{"formula": "monoclinic BiTeSe", "sg": "C2/m, no. 12", "xc": "r2SCAN+rVV10", "formation energy [eV/atom]": -0.27}
{"formula": "trigonal V5Tl3O14", "sg": "P31m, no. 157", "xc": "r2SCAN+U+rVV10", "formation energy [eV/atom]": -2.08}
{"formula": "triclinic Zn2Mg2Ba2B3As4N3", "sg": "P-1, no. 2", "xc": "r²SCAN", "formation energy [eV/atom]": -1.08}
{"formula": "trigonal Bi2SrO6", "sg": "P-31m, no. 162", "xc": "HSE06", "formation energy [eV/atom]": -1.31}
{"formula": "orthorhombic AlGaZnTa", "sg": "Pmmm, no. 47", "xc": "r²SCAN", "formation energy [eV/atom]": -0.16}
{"formula": "monoclinic Hg17Te2", "sg": "Pm, no. 6", "xc": "r2SCAN+rVV10", "formation energy [eV/atom]": 0.00}
{"formula": "Lu8Al7SbO24", "sg": "P-1", "xc": "r²SCAN", "formation energy [eV/atom]": -3.38}
{"formula": "LiNH2", "sg": "P21212", "experiment": "LiNH2 (I-4): formation enthalpy -186.3 kJ/mol, or -0.4827 eV/atom (powder)", "xc": "vdW-DF3-opt2", "formation energy [eV/atom]": -0.55}